First-principles data

| Compound | Space group | System | Functional | Remark | Result | lab value |
|---|---|---|---|---|---|---|
| Hf7B10N2 | P-6m2, #187 | (0001) surface | DFT-PBEsol | - | surface energy σ 3.1 J m-2 | - |
| scandium zirconium phosphide Sc3ZrP4 | Pm-3m, #221 | - | r2SCAN+rVV10 | - | ΔH_f -1.7 eV per atom | - |
| calcium copper magnesium oxide CaCuMg14O16 | Pmmm, #47 | (001) surface | r2SCAN+U+rVV10 | - | surface energy σ 1.0 J m-2 | - |
| Sr10O(AsO4)6 | P-6, #174 | - | DFT (r2SCAN) | - | computed band gap E_g 2.6 eV | - |
| Ni8GeSi7 | P-1, #2 | (20-1) surface, spin polarization neglected | DFT (r2SCAN) | - | workfunction 5.0 eV | - |
| protactinium aluminum carbide PaAlC2 | P3m1, #156 | neutral vacant Al site (Vac(Al)), μ_Al at the Al-rich limit | DFT (r2SCAN) | - | defect formation enthalpy ΔH_f 3.3 eV | - |
| alumotantite (AlTaO4) | - | - | hybrid DFT (HSE06) | - | computed band gap E_g 5.0 eV | - |
| calcium magnesium vanadium oxide Ca5Mg4V6O24 | I4122, #98 | - | hybrid DFT (HSE06) | - | computed band gap E_g 4.9 eV | Ca5Mg4V6O24 (garnet, Ia-3d): optical gap 2.59 eV (powder, diffuse reflectance) |
| Pd12Cu6Al | R-3 | interstitial H | DFT (r2SCAN) | - | interstitial hydrogen binding energy 0.06 eV; volume occupied by a single inserted H atom 3.0 Å³; ΔM_tot of the cell on adding one H atom 0.00 μB | - |
| CsKAl6O4N4 | C222, #21 | (010) surface | r2SCAN+rVV10 | - | surface energy σ 0.4 J m-2 | - |
| lithium zinc gallium arsenide LiZnGaAs2 | P-4m2, #115 | (113) surface | r2SCAN+rVV10 | - | surface energy σ 0.8 J m-2 | - |
| SiC | R3m, #160 | (11-20) surface | r2SCAN+rVV10 | - | electron affinity (semilocal DFT) 3.65 eV; semilocal IP 5.97 eV | SiC (4H, P63mc): electron affinity 3.2 eV; SiC (cubic, F-43m): ionisation energy 7 eV (photoemission threshold) |
| zirconium iridium carbide Zr5Ir3C | P63/mcm, #193 | (10-12) surface | DFT (r2SCAN) | perhaps lowered by a distortion | surface energy σ 2.0 J m-2 | - |
| Ag2In8As7Te3 | C2, #5 | - | DFT (r2SCAN) | - | mass per unit volume 5.67 g/cm³; formation energy with respect to competing phases 38 meV per atom; energy of cohesion 2.92 eV per atom; DOS at the Fermi level 0.16 per eV per atom | - |
| magnesium tin telluride Mg2SnTe4 | I-4, #82 | (100) surface | r2SCAN+rVV10 | - | ionisation energy 5.5 eV | - |
| LiSbTeO6 | P-31c, #163 | (0001) surface | DFT (r2SCAN) | - | surface energy σ 0.2 J m-2 | - |
| manganese oxide MnO2 | Fd-3m, #227 | - | r2SCAN+U | - | max. atomic moment 2.70 μB; FM stabilisation energy against the most favourable competing order 5 meV per magnetic atom | MnO2 (P42/mnm): ordered moment 2.34 μB (for Mn) |
| Zr-Pt-Sn compound Zr4Pt5Sn4 | P-43m, #215 | (110) surface | DFT (r2SCAN) | - | surface energy σ 1.5 J m-2 | - |
| lithium magnesium niobium oxide Li3Mg2NbO6 | Fddd, #70 | neutral vacant O site (Vac(O)), μ_O at the O-rich limit | hybrid DFT (HSE06) | - | defect formation enthalpy ΔH_f 6.6 eV | - |
| thorium iridium oxide Th3Ir3O11 | Pn-3, #201 | - | DFT (r2SCAN) | - | max. atomic moment 0.17 μB; μ_0M 0.06 T; abs(P(E_F)) 99 %; FM stabilisation energy against the most favourable competing order 4 meV per magnetic atom | - |
| tantalum niobium gallium carbide TaNb2Ga2C2 | P-3m1, #164 | - | DFT (r2SCAN) | - | magnetic moment 0.0 μ_B/atom | - |
| Sc4ZrN5 | I4/m | - | DFT (r2SCAN) | - | ΔH_f -2.2 eV per atom | - |
| copper scandium oxide CuSc3O6 | R-3, #148 | - | DFT (r2SCAN) | - | bulk modulus B 181 GPa | - |
| LuSc(BO3)2 | R-3, #148 | - | DFT (r2SCAN) | - | atomic volume 11 Å³ per atom | - |